Computed values

When ThCoGa (P-62m) (no spin) is calculated with r²SCAN, the modulus of elasticity in shear is 46 GPa and the Young's modulus E is 123 GPa.
We ran r²SCAN on CuYbSb (P6_3/mmc, No. 194) and found that its modulus of elasticity in shear is 38 GPa and its Young's modulus E is 95 GPa.
We ran r²SCAN on Mn6Sn2B (P-3m1) and found that its modulus of elasticity in shear is 42 GPa and its Young's modulus E is 107 GPa.
When LiB2 (P6/mmm, No. 191) is calculated with r²SCAN, the modulus of elasticity in shear is 73 GPa and the Young's modulus E is 178 GPa.
We ran r²SCAN on FeTe2 (Pa-3) and found that its modulus of elasticity in shear is 37 GPa and its Young's modulus E is 82 GPa.
We ran r²SCAN on Heusler SnCuRh2 and found that its modulus of elasticity in shear is 72 GPa and its Young's modulus E is 194 GPa.
We ran r²SCAN on Ta3HfGdC5 (R3m, No. 160) and found that its modulus of elasticity in shear is 197.9 GPa and its Young's modulus E is 476 GPa.
When Ti2CsO3N (P-1, No. 2) is calculated with r²SCAN+rVV10, the modulus of elasticity in shear is 30 GPa and the Young's modulus E is 81 GPa.
We ran GGA-PBE on SnRu5W2B2 (P4/mbm, No. 127) and found that its modulus of elasticity in shear is 146 GPa and its Young's modulus E is 373 GPa.
When Nb2BN (Cmcm, No. 63) is calculated with r²SCAN, the modulus of elasticity in shear is 187 GPa and the Young's modulus E is 465 GPa.
We ran r²SCAN+rVV10 on Mo2KAsTe (P-6m2, No. 187) and found that its modulus of elasticity in shear is 13 GPa and its Young's modulus E is 35 GPa.
When Pb3RhRb (P6_3/mmc, No. 194) is calculated with r²SCAN+rVV10, the modulus of elasticity in shear is 22 GPa and the Young's modulus E is 54 GPa.
We ran r²SCAN on VCdO3 (Pnma, No. 62) and found that its modulus of elasticity in shear is 34 GPa and its Young's modulus E is 92 GPa.
When BeCoFeP (P4/nmm, No. 129) is calculated with GGA-PBE, the modulus of elasticity in shear is 128 GPa and the Young's modulus E is 327 GPa.
We ran GGA-PBE on NbO (P-6m2, No. 187) and found that its modulus of elasticity in shear is 82.7 GPa and its Young's modulus E is 223 GPa.
We ran r²SCAN on NiReB (Pnma, No. 62) (NM calculation) and found that its modulus of elasticity in shear is 136 GPa and its Young's modulus E is 360 GPa.
When ReKO3 (Pm-3m, No. 221) is calculated with GGA-PBE, the modulus of elasticity in shear is 117 GPa and the Young's modulus E is 296 GPa.
We ran r²SCAN on FeTa (Pm-3m, No. 221) and found that its modulus of elasticity in shear is 84 GPa and its Young's modulus E is 223 GPa. Experiment gives Ta0.5Fe0.5 (alloy, R-3m) a Young's modulus of 271 GPa (nanoindentation).
When Mg2BN2Cl (Imm2) is calculated with r²SCAN, the modulus of elasticity in shear is 25 GPa and the Young's modulus E is 68 GPa.
We ran GGA-PBE on CaBe2Ge2-type Ir2LaSi2 and found that its modulus of elasticity in shear is 63.5 GPa and its Young's modulus E is 169 GPa.
We ran r²SCAN on IrLiB (P6_3/mmc, No. 194) (NM calculation) and found that its modulus of elasticity in shear is 29 GPa and its Young's modulus E is 80 GPa.
When BaLiSb (P6_3/mmc, No. 194) is calculated with r²SCAN, the modulus of elasticity in shear is 25.3 GPa and the Young's modulus E is 60 GPa.
We ran GGA-PBE on InMgBa (Pnma, No. 62) and found that its modulus of elasticity in shear is 12 GPa and its Young's modulus E is 30 GPa.
When VBN2 (C2/m, No. 12) is calculated with r²SCAN, the modulus of elasticity in shear is 53 GPa and the Young's modulus E is 141 GPa.
When Nb4O9I2 (C2/m) is calculated with r²SCAN+rVV10, the modulus of elasticity in shear is 33 GPa and the Young's modulus E is 84 GPa.
When Bi2Au3K3 (P6_3mc, No. 186) is calculated with r²SCAN+rVV10, the modulus of elasticity in shear is 4 GPa and the Young's modulus E is 11 GPa.
We ran r²SCAN+rVV10 on HgAg2O2 (C2/c, No. 15) and found that its modulus of elasticity in shear is 7 GPa and its Young's modulus E is 21 GPa.
When PdZrSb (Pnma, No. 62) is calculated with GGA-PBE, the modulus of elasticity in shear is 34 GPa and the Young's modulus E is 93 GPa.
We ran GGA-PBE on AlIr2Li (Fm-3m, No. 225) and found that its modulus of elasticity in shear is 87 GPa and its Young's modulus E is 227 GPa.
When Li4SeO5 (C2/c, No. 15) is calculated with r²SCAN, the modulus of elasticity in shear is 43 GPa and the Young's modulus E is 109 GPa.
We ran r²SCAN+rVV10 on Pb4AuK3 (Pmmn, No. 59) and found that its modulus of elasticity in shear is 8 GPa and its Young's modulus E is 20 GPa.
We ran GGA-PBE on V5S4 (I4/m, No. 87) and found that its modulus of elasticity in shear is 82 GPa and its Young's modulus E is 205 GPa.